1. orthorhombic Ca5Sn2P6 in Pbam: r2SCAN gap slope with pressure 21.6 meV/GPa, calculated gap slope with log volume -1.13 eV, calculated least direct gap slope with log volume 0.03 eV, hydrostatic bulk modulus 52.5 GPa
2. Sr5Se4S in I4/mmm: r2SCAN+rVV10 gap slope with pressure -44.3 meV/GPa, calculated gap slope with log volume 2.13 eV, calculated least direct gap slope with log volume 2.06 eV, hydrostatic bulk modulus 48.0 GPa
3. orthorhombic BaSrMgP2 in Cmc21: r2SCAN+rVV10 gap slope with pressure -23.8 meV/GPa, calculated gap slope with log volume 0.97 eV, calculated least direct gap slope with log volume 0.35 eV, hydrostatic bulk modulus 40.7 GPa
4. orthorhombic CsPO2F2 (cesium difluorophosphate) in Pnma: r2SCAN gap slope with pressure 161 meV/GPa, calculated gap slope with log volume -2.43 eV, calculated least direct gap slope with log volume -2.42 eV, hydrostatic bulk modulus 15.1 GPa
5. trigonal ordered W0.5Mo0.5Te0.5Se1.5 in P3m1: r2SCAN+rVV10 gap slope with pressure 19.9 meV/GPa, calculated gap slope with log volume -0.76 eV, calculated least direct gap slope with log volume -1.97 eV, hydrostatic bulk modulus 38.0 GPa
6. orthorhombic Sr2YCo2GaO7 in Ima2: r2SCAN+U gap slope with pressure -23.6 meV/GPa, calculated gap slope with log volume 2.65 eV, calculated least direct gap slope with log volume -0.25 eV, log moment slope with log volume 0.19, hydrostatic bulk modulus 112 GPa
7. hexagonal BaAgAs in P-6m2: r2SCAN+rVV10 gap slope with pressure 52.9 meV/GPa, calculated gap slope with log volume -2.74 eV, calculated least direct gap slope with log volume -2.92 eV, hydrostatic bulk modulus 51.8 GPa
8. tetragonal Ba2AlMoO6 in I4/mmm: r2SCAN+U gap slope with pressure -10.5 meV/GPa, calculated gap slope with log volume 1.80 eV, calculated least direct gap slope with log volume 1.80 eV, log moment slope with log volume 0.39, hydrostatic bulk modulus 171 GPa
9. perovskite TbRhO3: r2SCAN (remark: 4f levels left out) gap slope with pressure 4.8 meV/GPa, calculated gap slope with log volume -0.97 eV, calculated least direct gap slope with log volume -0.97 eV, hydrostatic bulk modulus 204 GPa
10. orthorhombic Sr3CrN4 in Pbca: r2SCAN gap slope with pressure 23.6 meV/GPa, calculated gap slope with log volume -1.67 eV, calculated least direct gap slope with log volume -1.80 eV, hydrostatic bulk modulus 70.8 GPa
11. Cu6As4S9 in P1: r2SCAN gap slope with pressure -35.2 meV/GPa, calculated gap slope with log volume 2.29 eV, calculated least direct gap slope with log volume 2.53 eV, hydrostatic bulk modulus 65.2 GPa
12. cubic InNbF6 in Fm-3m: r2SCAN gap slope with pressure -598 meV/GPa, calculated gap slope with log volume 8.38 eV, calculated least direct gap slope with log volume 8.38 eV, hydrostatic bulk modulus 14.0 GPa
13. monoclinic Na5SiP3 in P21/c: r2SCAN gap slope with pressure 24.8 meV/GPa, calculated gap slope with log volume -0.82 eV, calculated least direct gap slope with log volume -0.85 eV, hydrostatic bulk modulus 33.0 GPa
14. tetragonal CuSnSbO6 in P42nm: r2SCAN gap slope with pressure 26.1 meV/GPa, calculated gap slope with log volume -5.11 eV, calculated least direct gap slope with log volume -5.22 eV, log moment slope with log volume -0.09, hydrostatic bulk modulus 196 GPa
15. tetragonal SrCeV2O8 in I-4m2: r2SCAN gap slope with pressure 44.7 meV/GPa, calculated gap slope with log volume -4.93 eV, calculated least direct gap slope with log volume -5.44 eV, hydrostatic bulk modulus 110 GPa
16. tetragonal CuGa2AsTe2 in I-4m2: r2SCAN+rVV10 gap slope with pressure 84.2 meV/GPa, calculated gap slope with log volume -5.30 eV, calculated least direct gap slope with log volume -5.30 eV, hydrostatic bulk modulus 62.9 GPa
17. vacancy-ordered double perovskite rubidium hexabromostannate in Fm-3m: r2SCAN+rVV10 gap slope with pressure -128 meV/GPa, calculated gap slope with log volume 2.18 eV, calculated least direct gap slope with log volume 2.18 eV, hydrostatic bulk modulus 17.0 GPa [measured: bulk modulus 13.3 GPa (Brillouin scattering / ultrasonics)]
18. PbFCl-type NdSF: r2SCAN (remark: 4f levels left out) gap slope with pressure -20.9 meV/GPa, calculated gap slope with log volume 2.24 eV, calculated least direct gap slope with log volume 2.24 eV, hydrostatic bulk modulus 107 GPa
19. triclinic C11H12ClN3O in P-1: r2SCAN+rVV10 gap slope with pressure 25.4 meV/GPa, calculated gap slope with log volume -0.36 eV, calculated least direct gap slope with log volume -0.17 eV, hydrostatic bulk modulus 14.3 GPa
20. monoclinic V2CoRhGe2 in Pm: r2SCAN gap slope with pressure -0.9 meV/GPa, calculated gap slope with log volume 0.18 eV, calculated least direct gap slope with log volume 0.18 eV, hydrostatic bulk modulus 189 GPa
21. orthorhombic AgRhF4 in Cmmm: r2SCAN gap slope with pressure -23.1 meV/GPa, calculated gap slope with log volume 1.16 eV, calculated least direct gap slope with log volume 0.76 eV, hydrostatic bulk modulus 50.1 GPa
22. tetragonal LiCa2C3H in P4/mbm: r2SCAN gap slope with pressure -0.8 meV/GPa, calculated gap slope with log volume 0.06 eV, calculated least direct gap slope with log volume -0.38 eV, hydrostatic bulk modulus 78.8 GPa
23. monoclinic TaO2 (tantalum dioxide) in P21/c: r2SCAN gap slope with pressure -5.4 meV/GPa, calculated gap slope with log volume 1.36 eV, calculated least direct gap slope with log volume 2.23 eV, hydrostatic bulk modulus 251 GPa
24. tetragonal SrCuSF in P4/nmm: r2SCAN gap slope with pressure 73.8 meV/GPa, calculated gap slope with log volume -5.47 eV, calculated least direct gap slope with log volume -5.47 eV, hydrostatic bulk modulus 74.1 GPa